Task: estimate the r2SCAN result for Sn2BiTaO6 [Amm2].
Answer: formation enthalpy -1.79 eV per atom

Q: What does LDA give for Al₆N₅P [P6̄m2, No. 187]?
A: The volume is 16.3 Å³ per atom.

Task: estimate the PBEsol result for InGaAl2SbAs3 [Amm2].
Answer: direction-averaged hole mass m_h (harmonic mean) 0.113 mₑ

Task: estimate the SevenNet-0 (machine-learned potential) result for SiP2O7 [P63/m] (remark: without LO-TO splitting).
Answer: top zone-centre optical mode 1209 cm⁻¹
As measured, SiP2O7 (cubic, Pa-3) has a highest zone-centre phonon of 1234 cm⁻¹ (polycrystal, Ag mode, Raman spectroscopy).

Task: estimate the PET-OMat-S (machine-learned potential) result for ScNbPb4 [I422].
Answer: Hill-averaged shear modulus G_H 25.21 GPa, Hill Young's modulus E_H 65.73 GPa, elastic stiffness constant C11 86.70 GPa, elastic stiffness constant C12 55.35 GPa, elastic stiffness constant C13 30.96 GPa and elastic stiffness constant C33 95.38 GPa

Task: estimate the SevenNet-0 (machine-learned potential) result for cadmium metasilicate [Cm, No. 8].
Answer: volume 11.6 Å³ per atom
In the lab, CdSiO3 (P21/c) shows a volume of 12.62 Å³/atom (293 K, diffraction).

Q: What does LDA give for Mg2ScTa [Pmm2]?
A: The electronic density of states near the Fermi level (within about 0.2 eV) is 0.891 states/eV per atom.

Q: What does PBEsol give for ordered Mg₀.₅Zn₀.₅O [Cm, No. 8] (44% unlike-species pairs, Cm ordering)?
A: The E − E(Cm order, 56% unlike pairs) is 1.304 meV/atom.

Task: estimate the PBE result for CaMnSe₃ [I4/m, No. 87] (remark: not the ground state; doubtful: the cell's symmetry or starting geometry may have kept it from a lower structure).
Answer: total magnetic moment per atom 0.00 μB/atom

Task: estimate the SCAN result for Ta2W2CN3 [Imm2] (+2.4% uniaxial strain along [100], other dimensions held).
Answer: electronic density of states near the Fermi level (within about 0.2 eV) 0.236 states/eV per atom

Task: estimate the PBEsol result for Sc₂AlN₃ [C2/c, No. 15] ((100) biaxial strain, ε = +0.5%).
Answer: unit-cell parameter a 5.296 Å, b-axis lattice constant 9.315 Å, c lattice constant 5.339 Å, density ρ 4.238 g/cm3, mean NN distance 2.132 Å and d_min(Al–first shell) 2.094 Å

Q: What does PBEsol give for Pb₂ZrSnSe₆ [Cm, No. 8] (under +1.5% shear between [100] and [010])?
A: The effective mass of electrons is 0.52 mₑ.

Task: estimate the optB88-vdW result for LiSr₄Mg [I422, No. 97].
Answer: electronic density of states near the Fermi level (within about 0.2 eV) 1.022 states/eV per atom

Q: What does PET-OMat-S (machine-learned potential) give for Sr2CrVO6 [P4/mmm] (P4/mmm order with 33% unlike pairs)?
A: The ΔE relative to the Fm3̄m configuration is 40.56 meV/atom.

Task: estimate the HSE06@PBE result for Ga2AlAs3 [P3m1].
Answer: calculated minimum direct band gap 1.538 eV

Q: What does r²SCAN+rVV10 give for ZrCoGe₂Si₂ [C2, No. 5]?
A: The volume is 15.2 Å³ per atom.